DFT results

## 4H-silicon carbide, under uniaxial strain of +0.8% in the [11̄00] direction
HSE results
computed bandgap energy: 3.1 eV
measured: unstrained SiC (4H, P63mc): band gap 3.26 eV (below 5 K)

## LiNbO3-type magnesium metasilicate, under uniaxial strain of -1.5% in the [0001] direction
r²SCAN results
computed minimum direct band gap: 5.968 eV
measured: unstrained MgSiO3 (enstatite, Pbca): band gap 8.8 eV (300 K, normal-incidence specular reflectance)

## RhCu in P6̄m2, no. 187
LDA results
DOS within ~0.2 eV of EF: 1.514 states/eV per atom
Fermi-surface average of vF: 2.557 10⁵ m/s
spin polarisation of the electronic states near the Fermi level: -5.81 %
maximum local spin moment: 0.141 Bohr magnetons

## wurtzite indium phosphide
r²SCAN results
lowest optical-branch frequency at the BZ center (negative for an imaginary mode): 54.35 cm^-1

## FeCoNi₂ in R3m, no. 160
MACE-MPA-0 (machine-learned potential) results
atomic volume: 11 Å³/atom

## ordered Nb₀.₅Ta₀.₅N in Pmm2, no. 25
GGA-PBEsol results
atomic volume: 11 Å³/atom

## Pr₂CuO₄ (praseodymium cuprate) in I4/mmm, no. 139
GGA-PBEsol results
unit-cell edge length a: 3.911 Å
c-axis length: 11.70 Å
theoretical density: 7.596 g/cm³
mean nearest-neighbour distance: 2.158 Å
measured: a = 3.962, c = 12.214 Å (diffraction)

## ordered Mo₀.₂₅W₀.₇₅Te₂ in Imm2, no. 44, under uniaxial strain of -2.25% in the [001] direction
rev-vdW-DF2 results
remark: doubtful
effective mass of electrons: 0.43 mₑ